DFT results

MgTiO3 (space group P4mm) by MACE-MPA-0 (machine-learned potential) → volume per atom 13 Å3/atom; vs measured: MgTiO3 (R-3): volume = 10.25 Å³/atom (diffraction)